Ca1 La1 Mg4 in Immm, orthorhombic was studied in HSE, where its V/N equals 30 Å³ per atom.

ordered RhCd0.5Hg1.5 in Cmmm, orthorhombic (uniaxial strain ∥ [010]: -3%) was studied in HISS+SOC, where its V/N equals 17 Å³ per atom.

Within GGA-PBEsol, Ag7 Pd1 in Fm-3m, cubic is found to have a bulk modulus B_0 of 129 GPa.

Cd1 Hg1 Mg1 Se3 in Cm, monoclinic was studied in LDA, where its CBM effective mass equals 0.05 mₑ.

Br1 H1 I1 Sc1 in P63mc, hexagonal (in the unit cell of YHBrI) was studied in HSE06+D3 (remark: without LO-TO splitting), where its top zone-centre optical mode equals 901 cm^-1.

Ga1 Li1 S1 Te1 in Cc, monoclinic was studied in LDA, where its V/N equals 23 Å³ per atom.

Within HSE, Hf1 Pt1 Rh1 in Imm2, orthorhombic (in the unit cell of TaRhPt) (remark: doubtful: it relaxed to a cell whose proportions differ from the given one's by over 8%) is found to have a calculated band gap of 0.0 eV.

ordered Ge0.5Sn0.5O2 in Cmmm, orthorhombic was studied in r²SCAN, where its bulk modulus B_0 equals 230 GPa.

Within HSE, Ag1 K1 Se1 in P63/mmc, hexagonal is found to have an E_f of -0.8 eV atom⁻¹.

Be7 Hg1 S5 Se3 in P3m1, trigonal was studied in r²SCAN, where its lowest ω_opt(Γ) (< 0 if imaginary) equals 28.53 cm^-1.

Al1 Ga1 S3 in Cmc21, orthorhombic was studied in MACE-MPA-0+D3(BJ) (machine-learned potential), where its bulk modulus B_0 equals 45 GPa.

Ge1 P1 Pd2 Sr1 in I4mm, tetragonal was studied in LDA, where its N(E) within ~0.2 eV of E_F equals 0.455 states/eV per atom.

Cu1 S1 Te2 in Cm, monoclinic was studied in rVV10, where its V/N equals 25 Å³ per atom.

Within LDA, ordered Hf1.5Ti0.5CN in P4/mmm, tetragonal is found to have a N(E) within ~0.2 eV of E_F of 0.253 states/eV per atom.

Within optPBE-vdW, MoSi2-type FeAl2 in I4/mmm, tetragonal (remark: doubtful: the gap is so narrow that the bands may be crossed or inverted) is found to have a calculated band gap of 0.0 eV.

Rb3YBr6 in R-3 (on the lattice of Rb3ScBr6) was studied in r²SCAN (remark: without LO-TO splitting), where its top zone-centre optical mode equals 198 cm^-1.

Within GLLB-SC, Ba2 Bi1 I1 in R-3m, rhombohedral is found to have a hole eff. mass (directional harmonic avg.) of 0.646 mₑ.

ordered In0.5Al0.5O in P63/mmc, hexagonal was studied in r²SCAN, where its elastic modulus C44 equals 59.74 GPa, its polycrystalline Poisson's ratio ν (Hill average) equals 0.248, its longitudinal sound speed in the polycrystalline material equals 7.040 km s⁻¹, its transverse elastic wave velocity in the polycrystal equals 4.075 km s⁻¹ and its θ_D from the mean sound velocity equals 592.9 K.

Within vdW-DF3-opt2, O4 W2 Zn1 in Fd-3m, cubic (-1.5% (111) biaxial strain) is found to have a N(E) within ~0.4 eV of E_F of 0.408 states/eV per atom.

Within MACE-MPA-0 (machine-learned potential), Ga1 Rh1 Sr1 in P4/nmm, tetragonal is found to have a V/N of 25 Å³ per atom.

Within rVV10, Sb4SSeTe4 in Cm is found to have a G_H of 14.75 GPa, a Young's modulus E in the Hill approximation of 38.89 GPa and a polycrystalline Poisson's ratio ν (Hill average) of 0.318.

Within GGA-PBEsol, Ga7N2P4As in R3m is found to have a V/N of 18 Å³ per atom.

Experiment gives unstrained Ag2CdGeS4 (Pna21) a band gap of 2.32 eV (UV/vis/NIR diffuse reflectance). Within HSE, Ag2CdGeS4 in I-42m (+2% uniaxial strain along [100], other dimensions held) is found to have a calculated E_g (direct) of 1.591 eV, an elastic strain energy of 2.120 meV atom⁻¹ and a uniaxial stress σ (positive in tension) of 1.441 GPa.

Al4 As3 In2 P3 in P3m1, trigonal (in the unit cell of Ga2Al4P3As3) was studied in r2SCAN+D4, where its static dielectric constant ε_0 equals 10.